Simulation summary

According to DFT (PBEsol), Ta4GaSe4S4 (F-43m) has a volume of 21 Å³ per atom.
At the r2SCAN+SOC level, tetragonal HfTaN (P4/nmm) shows a volume of 14 Å³ per atom.
At the r2SCAN meta-GGA level, tetragonal Cs2SnCl4Br2 (I4/mmm) shows a volume of 34 Å³ per atom.
At the DFT (PBEsol) level, Mo3W3Ir4Ni2 (Imm2) shows a volume of 14 Å³ per atom.
At the rev-vdW-DF2 level, TiSn4S8Se2 (C2/m) shows a volume of 23 Å³ per atom.
At the PET-MAD-S 1.6 (machine-learned potential) level, monoclinic Cu4Au4In (Cm) shows a volume of 15 Å³ per atom.
According to SevenNet-l3i5 (machine-learned potential), monoclinic Ni6AlCu (C2/m) has a volume of 11 Å³ per atom.
At the DFT (PBEsol) level, monoclinic Co3GaAl2In (C2/m) shows a volume of 14 Å³ per atom.
According to DFT (PBEsol), monoclinic V3S4 (C2/m) has a volume of 15 Å³ per atom. Experiment gives it a volume of 15.62 Å³/atom (diffraction).
According to DFT (PBEsol), tetragonal Ta2V2CrMn (P4mm) has a volume of 14 Å³ per atom.
According to DFT (PBEsol), tetragonal Ti4Fe (I4/m) has a volume of 15 Å³ per atom.
At the DFT (PBEsol) level, orthorhombic Be3HgTe2S2 (Cmm2) shows a volume of 21 Å³ per atom.
At the r2SCAN meta-GGA level, tetragonal RaCrS2 (P4/nmm) shows a volume of 25 Å³ per atom.
According to r2SCAN+rVV10, cubic Mn6GeSi (Pm-3) (remark: doubtful: the run may have ended in a false, metastable or unconverged electronic or spin state) has a volume of 12 Å³ per atom.
At the DFT (PBEsol) level, monoclinic HfZrNiSi3 (Pm) shows a volume of 16 Å³ per atom.
At the HSE06 hybrid DFT level, CuMoO4 (Cmcm) shows a volume of 13 Å³ per atom. Measurements on CuMoO4 (P-1) find a volume of 12.68 Å³/atom (diffraction).
According to r2SCAN meta-GGA, monoclinic Pb4STe3 (C2/m) has a volume of 33 Å³ per atom.
According to MACE-MPA-0+D3(BJ) (machine-learned potential), triclinic LuSc5IrO12 (P1) has a volume of 12 Å³ per atom.
According to PET-OMat-S (machine-learned potential), trigonal Na2MoF6 (P-31m) has a volume of 14 Å³ per atom.
At the DFT-LDA level, tetragonal YHfSb (P4/nmm) shows a volume of 24 Å³ per atom.
At the DFT (PBEsol) level, orthorhombic CrIn2Se4 (Imma) shows a volume of 25 Å³ per atom.
At the r2SCAN meta-GGA level, orthorhombic TaCo (Cmcm) shows a volume of 14 Å³ per atom.
According to r2SCAN meta-GGA, YAgS2 (P3m1) has a volume of 23 Å³ per atom.
According to PBEsol+D3, monoclinic Ba5Sb2O2 (C2/m) has a volume of 32 Å³ per atom.